Calculated properties

Ir₃CaSrO₈ [R3m], O-site Cl (site 3 of 4), site fraction 1/16 by PBEsol → a 6.375 Å, lattice constant c 15.87 Å, ⟨d⟩ from the doped site to its 2 NNs 2.350 Å, volumetric strain based on volume per atom 5.538 %
InGaSe2 [R3m] by PBE+D3(BJ) → a 3.897 Å, lattice constant c 24.39 Å, D_calc 5.320 g cm⁻³, mean NN distance 2.572 Å, mean layer spacing 8.129 Å
ordered Ga₀.₂₅In₀.₇₅As [Pmm2] by PBEsol → a 4.223 Å, lattice constant b 8.476 Å, lattice constant c 5.987 Å, D_calc 5.532 g cm⁻³, mean NN distance 2.548 Å, average distance between As and its 4 nearest neighbours 2.593 Å
ordered Ba₀.₅Sr₀.₅TiO₃ [I4mm] by PBE → a 5.612 Å, lattice constant c 8.165 Å
SnCuNi₂ [Amm2] by PBE → a 4.297 Å, lattice constant b 5.359 Å, lattice constant c 9.353 Å
MoHfLi₂O₆ [R3], Mo-site Nb, site fraction 1/4 by PBEsol → a 5.156 Å, lattice constant c 13.86 Å, ⟨d⟩ from the doped site to its 6 NNs 1.984 Å, volumetric strain based on volume per atom 0.875 %
TaKO₃ [P4/mmm], O-site Cl (site 1 of 2), doped at 1 in 18, biaxially strained by -1% in the (001) plane by PBE → a 3.988 Å, lattice constant c 4.152 Å, ⟨d⟩ from the doped site to its 2 NNs 2.299 Å, volumetric strain based on volume per atom 2.680 %
Sn₃TiO₈ [C222], Sn-site Sb (site 2 of 2), 16.7% Sb substitution by PBE → a 5.633 Å, lattice constant b 10.42 Å, lattice constant c 5.640 Å, ⟨d⟩ from the doped site to its 6 NNs 2.091 Å, volumetric strain based on volume per atom 1.312 %
Al₂Zn [P-3m1], (0001) biaxial strain ε = -3% (a {111} plane of the underlying cubic structure) by PBE → a 2.741 Å, lattice constant c 7.155 Å
ordered Cs₀.₅Rb₀.₅AuSe, (010) surface slab, ca. 11 Å thick, in the ordered crystal's own setting by PBE → a 7.278 Å, lattice constant b 8.678 Å, mean NN distance 2.816 Å, z_max − z_min of the atomic positions 7.361 Å
B1 PbSe by PBE → a 6.218 Å, D_calc 7.906 g cm⁻³, mean NN distance 3.109 Å, shortest interatomic distance 3.109 Å; vs experiment: a = 6.12 Å (rock-salt, 300 K), density = 8.26 g/cm³ (rock salt)
L12 Pd₃Fe by PBEsol → a 3.832 Å, D_calc 11.07 g cm⁻³, mean NN distance 2.710 Å, shortest interatomic distance 2.710 Å; vs experiment: a = 3.854 Å (AuCu3 type, 296 K, partially ordered, 12% Pd on Fe sites, X-ray powder diffraction)
FeGa3 [P42/mnm], Ge substituting for Ga (3-fold site), 4.17% Ge by PBEsol → a 6.205 Å, lattice constant c 6.463 Å, ⟨d⟩ from the doped site to its 3 NNs 2.380 Å, volumetric strain based on volume per atom -0.164 %
Nb₂Ti₃N₅ [C2/m] by PBEsol → a 10.09 Å, lattice constant b 3.014 Å, lattice constant c 7.398 Å
MnNa₂Cl₄ [Pbam] by PBE → a 6.987 Å, lattice constant b 12.08 Å, lattice constant c 3.880 Å, D_calc 2.462 g cm⁻³, mean NN distance 2.625 Å, shortest interatomic distance 2.499 Å; vs experiment: a = 6.93, b = 11.86, c = 3.86 Å (diffraction, on the paper's own axes), density = 2.53 g/cm³ (Sr2PbO4 type, single crystal, flotation in toluene)
TaLaBa₂O₆ [R-3], Ta-site Sn, site fraction 1/4 by PBEsol → a 6.128 Å, lattice constant c 14.69 Å, ⟨d⟩ from the doped site to its 6 NNs 2.066 Å, volumetric strain based on volume per atom 0.442 %
Hf₃SSe₅ [P3m1], Se-site As (site 1 of 5), site fraction 1/20 by r2SCAN+D3(BJ) → a 3.733 Å, lattice constant c 18.32 Å, ⟨d⟩ from the doped site to its 3 NNs 2.639 Å, volumetric strain based on volume per atom -0.870 %
TaTiSi₄ [Amm2], Si-site Ge (site 3 of 4), 5% Ge substitution by r²SCAN → a 3.580 Å, lattice constant b 3.540 Å, lattice constant c 13.78 Å, ⟨d⟩ from the doped site to its 8 NNs 2.622 Å, volumetric strain based on volume per atom 0.712 %
Pd₂ZrSrSb₂ [R3m] by PBEsol → a 4.548 Å, lattice constant c 23.79 Å
CoFeB [Fmmm] by PBEsol → a 4.130 Å, lattice constant b 6.944 Å, lattice constant c 7.128 Å, D_calc 8.161 g cm⁻³, mean NN distance 2.105 Å, shortest interatomic distance 2.065 Å
MoGeSi [Cmmm] by PBE → a 4.640 Å, lattice constant b 8.075 Å, lattice constant c 4.636 Å, D_calc 7.520 g cm⁻³, mean NN distance 2.641 Å, shortest interatomic distance 2.592 Å
Y2Sc5N7 [C2/m] by PBEsol → a 10.74 Å, lattice constant b 3.239 Å, lattice constant c 9.726 Å, D_calc 4.936 g cm⁻³, mean NN distance 2.232 Å, angle between the a and c axes of the conventional cell 95.73 °
MoP, (10-10) surface slab, thickness t ≈ 8 Å by LDA → a 3.179 Å, lattice constant b 6.360 Å, mean NN distance 2.363 Å, z_max − z_min of the atomic positions 7.438 Å
ordered W₀.₂₅Mo₀.₇₅N [P-6m2], N-site Cl (next to 6 Mo), site fraction 1/16 by LDA → a 2.850 Å, lattice constant c 11.41 Å, ⟨d⟩ from the doped site to its 6 NNs 2.306 Å, volumetric strain based on volume per atom 2.867 %
calcite-type ScBO₃, Sc-site Sn, 25% Sn substitution by PBEsol → a 4.816 Å, lattice constant c 15.46 Å, ⟨d⟩ from the doped site to its 6 NNs 2.261 Å, volumetric strain based on volume per atom 3.795 %
Au [Im-3m] by r²SCAN → a 3.280 Å, D_calc 18.54 g cm⁻³, mean NN distance 2.841 Å, average distance between Au and its 8 nearest neighbours 2.841 Å; vs experiment: Au (native gold, Fm-3m): density = 19.3 g/cm³
Mg3ZnS4 [P-1] by r²SCAN → a 3.650 Å, lattice constant b 6.318 Å, lattice constant c 6.327 Å, D_calc 3.216 g cm⁻³, mean NN distance 2.566 Å, average distance between Zn and its 6 nearest neighbours 2.558 Å
Ni₃Pt₂CoFe₂ [C2/m], Fe-site Zn (site 1 of 2), 25% Zn substitution by PBE → a 8.977 Å, lattice constant b 5.304 Å, lattice constant c 5.195 Å, ⟨d⟩ from the doped site to its 12 NNs 2.628 Å, volumetric strain based on volume per atom 0.738 %
ordered GaP₀.₅As₀.₅ [Pm], As-site Ge (site 1 of 3), site fraction 1/6 by r²SCAN → a 6.845 Å, lattice constant b 3.894 Å, lattice constant c 9.670 Å, ⟨d⟩ from the doped site to its 4 NNs 2.425 Å, volumetric strain based on volume per atom 0.143 %
Ca2SnGe [Amm2] by r²SCAN → a 4.188 Å, lattice constant b 4.716 Å, lattice constant c 11.18 Å
CuRh2S4 [I41/amd] by PBE → a 6.977 Å, lattice constant c 9.867 Å
TiHf₂CN₂ [P3m1], C-site Cl, site fraction 1/4 by r²SCAN → a 3.212 Å, lattice constant c 7.778 Å, ⟨d⟩ from the doped site to its 6 NNs 2.457 Å, volumetric strain based on volume per atom 3.494 %